DFT results

According to HSE06@PBE, the (0 1 0) face of Ge3 Si2 Sn1 [Imm2] (slab thickness 6.1 Å, H-passivated) has a computed smallest direct gap of 1.684 eV.

At the DFT-PBE level, a phosphorus-on-nitrogen substitution (P_N) in anti-NiAs-type niobium nitride (25% P doping) shows a lattice constant a of 3.053 Å, a lattice constant c of 5.928 Å, a mean distance from the doped site to its 6 nearest neighbours of 2.534 Å and a change in volume per atom of 11.60 %.

According to optB88-vdW, an isolated sheet of herzenbergite (tin monosulfide) (1 ML) (remark: doubtful) has an electron affinity of 3.7 eV. Experimentally, SnS (Pnma) has an electron affinity of 3.65 eV (single crystal, 300 K, XPS and IPES).

At the DFT-r2SCAN level, Nb1 O5 Ta1 [Pm] shows a computed widest gap near the Fermi level of 2.194 eV and a computed gap between filled and empty levels of 2.194 eV.

At the DFT-r2SCAN level, Cl8 Ti1 Zr1 [P2] (remark: doubtful) shows a hole mass (harmonic mean over directions) of 2.011 m_e.

According to DFT-PBEsol, a selenium-on-phosphorus substitution (Se_P) in Cd1 P1 Sb1 Sn1 [R3m] (site fraction 1/7) has a lattice constant a of 4.375 Å, a lattice constant c of 21.50 Å, a mean distance from the doped site to its 4 nearest neighbours of 2.720 Å and a change in volume per atom of 1.410 %.

According to HSEsol, the (11-20) face of Pb1 S1 Se1 Sn1 [R3m] (film thickness 6.3 Å) has an electron affinity of 3.9 eV.

According to DFT-PBE, the (11-20) face of C1 Nb1 Ti1 [P3m1] (film thickness 4.6 Å) has a density of states within about 0.2 eV of the Fermi level of 0.694 states/eV per atom.

At the DFT-PBEsol level, silver indium sulfide [Fdd2] (with -1% equibiaxial strain applied parallel to (110)) shows a lattice constant a of 8.122 Å, a lattice constant b of 8.294 Å and a lattice constant c of 11.23 Å.

At the DFT-r2SCAN level, C1 N4 Nb3 V2 [Amm2] (remark: doubtful) shows a density of states within about 0.4 eV of the Fermi level of 0.353 states/eV per atom.

According to HSE06@PBE, alpha-lead(II) oxide (with -1.5% equibiaxial strain applied parallel to (001)) has a computed widest gap near the Fermi level of 1.895 eV and a computed gap between filled and empty levels of 1.895 eV. Measurements on unstrained PbO (tetragonal alpha-PbO, P4/nmm) find a band gap of 1.9 eV (optical measurement).

According to DFT-PBEsol, the (1 0 0) face of C1 Hf4 N2 [I-4m2] (film thickness 9.0 Å) has a work function of 3.1 eV.